DFT results

Crystal; Symmetry; Functional; Result; experiment
CaMgBeN2; No. 129; r2SCAN+rVV10; ΔHf -1.07 eV/atom; -
GeSO4; Pnma; r2SCANh; ΔHf -1.35 eV/atom; -
Co3S4 (tricobalt tetrasulfide); No. 164; r2SCAN; atomic volume 17.1 Å³/atom; Co3S4 (Fd-3m): volume = 14.91 Å³/atom (diffraction)
ScGaB2O6; No. 15; r2SCAN; ΔHf -2.78 eV/atom; -
ScCrVO7; No. 146; PBE+U; density 2.20 g/cm3; -
Cs2FeCl4; No. 139; r2SCAN+U+rVV10; ΔHf -1.89 eV/atom; -
Ac2HAsO2; No. 8; r2SCAN; atomic volume 20.0 Å³/atom; -
AsF5 (arsenic pentafluoride); No. 194; r2SCAN+rVV10; net magnetization 0.00 Bohr magnetons per atom; -
CoMoO(PO4); C2/c; HSE06; calculated VBM–CBM gap 2.05 eV; -
FeZn3; No. 221; r2SCAN; atomic volume 13.0 Å³/atom; -
LiTiSi2O6 clinopyroxene; No. 15; r2SCAN; "maximum local magnetic moment 0.68 Bohr magnetons; μ0M 0.11 T"; -
CsNaSi2; No. 15; r2SCAN; ΔHf -0.12 eV/atom; -